ordered Mg0.5Cd0.5Se [No. 122] was studied in SevenNet-l3i5+D3(BJ) (machine-learned potential), where its volume equals 27 Å³/atom.
tetragonal lead titanium oxide (-1.2% biaxial strain parallel to (100)) was studied in PBE, where its lattice constant c equals 4.703 Å, its density equals 7.272 g/cm³, its mean distance to the nearest neighbour equals 1.992 Å, its shortest distance from Ti to its first shell of neighbours equals 1.750 Å, its longest distance from Ti to its first shell of neighbours equals 1.750 Å and its strain normal to the (100) plane equals 0.900 %. Measurements on unstrained PbTiO3 (P4mm) find a density of 7.9 g/cm³ (single crystal). Measurements on unstrained PbTiO3 (tetragonal perovskite, P4mm) find a = 3.902, c = 4.156 Å (single crystal, 298 K, neutron diffraction).
Ti4LiNaO8 [No. 216] was studied in PBE, where its net moment equals 0.0 μB/atom.
TiAlBaLaO6 [No. 216] was studied in MACE-MPA-0 (machine-learned potential), where its lowest optical phonon at the zone centre (negative if imaginary) equals -121.8 cm⁻¹.
MnP-type palladium monosilicide (+4.5% biaxial strain parallel to (010)) was studied in PBEsol, where its volume equals 15 Å³/atom. Measurements on unstrained PdSi (Pnma) find a volume of 14.51 Å³/atom (diffraction).
ScB5P6 [No. 38] was studied in PBE+D3(BJ), where its energy of formation equals 0.2 eV/atom.
Cs2Te (caesium telluride) [No. 194] was studied in PBEsol, where its energy of formation equals -1.0 eV/atom. When Cs2Te (Pnma) is measured, the formation enthalpy is -361.42 kJ/mol (solution calorimetry).
Cr3MoO8 [No. 10] was studied in PBE+U, where its density of states within about 0.4 eV of the Fermi level equals 0.222 states/eV per atom, its spin polarisation near the Fermi level equals 73.32 % and its largest spin moment on one atom equals 2.692 μB.
ZrHfCN [No. 160] was studied in r²SCAN, where its energy of formation equals -1.6 eV/atom.
Within SevenNet-l3i5 (machine-learned potential), Cu3Pt3Co [No. 44] is found to have a lowest optical phonon at the zone centre (negative if imaginary) of 34.31 cm⁻¹.
AlLuLa2O6 [No. 12] was studied in PET-OMat-S (machine-learned potential), where its volume equals 13 Å³/atom.
GeSi5 [I-4m2] was studied in LDA, where its volume equals 20 Å³/atom.